CuFe [P-6m2, hexagonal] by SCAN (remark: doubtful: it includes the strain energy of another functional's geometry) → formation energy 0.14 eV/atom [lab value: CuFe (alloy, Fm-3m): formation enthalpy 25.99 kJ/mol (DSC heat of decomposition into Fe and Cu)]
Mn2Se3 [R-3, rhombohedral] by PET-OMat-S (machine-learned potential) → formation energy -0.44 eV/atom
HfZrS4 [Pmmn, orthorhombic] by r2SCAN (remark: doubtful: it includes the strain energy of another functional's geometry) → formation energy -1.55 eV/atom
BaFe2GeO6 [Cc, monoclinic] by PBE+U → formation energy -2.17 eV/atom
CaPb5SnGeO2 [Amm2, orthorhombic] by PBEsol → formation energy -0.55 eV/atom
Sr2Mn2O5 [Pbam] by PBEsol (remark: not the ground state) → formation energy -2.35 eV/atom
WNbS3Se [P3m1, trigonal] by PBE+D3(BJ) → formation energy -0.95 eV/atom
ZrSn3Te8 [R-3m, rhombohedral] by PET-OMat-S (machine-learned potential) → formation energy -0.29 eV/atom
CdAl2SnO6 [P-6m2, hexagonal] by r2SCAN → formation energy -1.78 eV/atom
Sr2TiNbSe6 [P4/mmm] by PBE → formation energy -1.17 eV/atom
RuCoNiSi6 [P3m1, trigonal] by revPBE (remark: doubtful: it includes the strain energy of another functional's geometry) → formation energy -0.31 eV/atom
CrAu4 [I4/m, tetragonal], spins ferromagnetic by PBE → formation energy 0.02 eV/atom
ZrSi2N4 [R3m, rhombohedral] by PBE (remark: doubtful: it includes the strain energy of another functional's geometry) → formation energy -0.87 eV/atom
Sn2Ge2SeTe3 [Cm, monoclinic] by PET-OMat-S (machine-learned potential) → formation energy -0.22 eV/atom
W5SnSi9 [Fmm2] by PBE → formation energy -0.18 eV/atom
Cu2TiP2Cl2 [Fmm2, orthorhombic] by PET-OMAD-S (machine-learned potential) (remark: doubtful: it includes the strain energy of another functional's geometry) → formation energy -0.43 eV/atom